We ran HSE06 on La2ZnTiO6 [P21/c] and found that its theoretical energy gap is 4.8 eV. Experiment gives it a band gap of 3.9 eV (powder, diffuse reflectance).
When Mg6B2N [P-6m2] is calculated with r2SCAN, the theoretical energy gap is 0.0 eV.
When GeB3 [Imma] is calculated with DD-r2SCANH with spin-orbit coupling, the theoretical energy gap is 2.3 eV.
When CuPt-ordered In2AsP is calculated with HSE06, the theoretical energy gap is 0.8 eV.
When CuScSe2 [P3m1] is calculated with HSE06, the theoretical energy gap is 1.6 eV.
We ran HSE06 on Zn9Ga4Te11 [Pmm2] and found that its theoretical energy gap is 0.9 eV.
When Cr2TiV2O10 [Pc] is calculated with r2SCAN+U, the theoretical energy gap is 1.0 eV.
When CsGaTe2 [C2/c] is calculated with HSEsol, the theoretical energy gap is 2.2 eV.
When CaPbSe2 [R-3m] is calculated with DD-r2SCANH with spin-orbit coupling, the theoretical energy gap is 1.8 eV.
We ran HSE06 on SiS2 [I-4] and found that its theoretical energy gap is 3.8 eV.
When PHF4 [Cmcm] is calculated with r2SCAN+rVV10, the theoretical energy gap is 8.3 eV.
We ran DD-RSH-CAM with spin-orbit coupling on YIn11N12 [Pmc21] and found that its theoretical energy gap is 1.0 eV.
When NaSbTeO6 [P312] is calculated with r2SCAN+rVV10, the theoretical energy gap is 3.2 eV.
We ran G0W0 with spin-orbit coupling on B2AsP [P-4m2] and found that its theoretical energy gap is 2.0 eV.
When Cs4Hg3ZnIn2Al2Te12 [C2] is calculated with r2SCAN, the theoretical energy gap is 1.2 eV.
When Ba2HfZrO6 [Fm-3m] is calculated with HSE06, the theoretical energy gap is 4.9 eV.
When K5(O2)Br3 [P4/mmm] is calculated with HSE06, the theoretical energy gap is 3.0 eV.
When Sn3Te2Se [P3m1] is calculated with HSE06, the theoretical energy gap is 0.2 eV.
When Tl5VO5 [I-4] is calculated with r2SCAN+rVV10, the theoretical energy gap is 1.8 eV.
When HfTiO4 [P2/c] is calculated with G0W0 with spin-orbit coupling, the theoretical energy gap is 5.2 eV. In the lab, HfTiO4 (orthorhombic, Pbcn) shows an optical gap of 3.42 eV (film, as deposited, indirect allowed transition, XPS Hf:Ti 0.48:0.52, optical absorption).
We ran r2SCAN+U on La2NiO4 [P42/ncm] and found that its theoretical energy gap is 2.5 eV. Experimentally, La2NiO4 (phase not stated) has a band gap of 4.0 eV.
When K2Mg2(SO4)3 [P213] is calculated with HSE06, the theoretical energy gap is 7.6 eV.
We ran r2SCAN on Rb7Na6Cu30Au14 [P4/mmm] and found that its theoretical energy gap is 0.0 eV.
When Cd2ZnO3 [Imm2] is calculated with r2SCAN, the theoretical energy gap is 0.2 eV.